| compound | space group | case | method | remark | volume [A^3/atom] | experiment |
|---|---|---|---|---|---|---|
| tetragonal As1 F5 O1 Rb2 | I4mm | - | DFT-LDA | - | 16 | - |
| tetragonal Hf1 Nb1 Rh6 | P4/mmm | - | BLYP | - | 16 | - |
| tetragonal Cl8 In1 K2 Tl1 | I-4 | - | AM05 | - | 33 | - |
| rhombohedral Ca2 Ir1 Pt3 | R-3m | - | SCAN+rVV10 | - | 18 | - |
| tetragonal Al1 Cu1 Sc2 | P4/mmm | - | DFT (PBEsol) | - | 18 | - |
| rhombohedral C3 Lu2 N6 | R-3c | +0.8% uniaxial strain along [1-100] | DFT (PBEsol) | - | 15 | unstrained C3 Lu2 N6 (R-3c): volume 15.13 Å³/atom (293 K, diffraction) |
| cubic Ag2 Ca1 In1 | Fm-3m | at 6 GPa | DFT-LDA | - | 19 | - |
| trigonal Ca1 Ga2 Pt2 Sr1 | P-3m1 | - | r²SCAN+SOC | - | 22 | - |
| hexagonal C3 Se1 Zn3 | P-6m2 | - | vdW-DF3-opt2 | - | 13 | - |
| hexagonal Au1 Fe1 P2 Sr2 | P-6m2 | - | WC | not the ground state | 22 | - |
| rhombohedral C2 In1 K1 O6 | R-3 | +1.6% biaxial strain in the (0001) plane | r2SCAN meta-GGA | - | 13 | - |
| tetragonal ordered Sn0.125Ge0.875 | I-42m | - | GFN1-xTB (tight binding) | - | 25 | - |
| tetragonal Cd1 N2 Si1 | I-42d | at 15 GPa | mBEEF | - | 11 | - |
| tetragonal Cu1 In4 Ni1 | P4/mmm | at 6 GPa | PET-MAD-S 1.6 (machine-learned potential) | - | 19 | - |
| NiCuTe | F-43m | at 20 GPa | SevenNet-l3i5 (machine-learned potential) | - | 15 | - |
| orthorhombic Cr1 Ir1 Ru5 Ti1 | Amm2 | at 12 GPa | TM | - | 13 | - |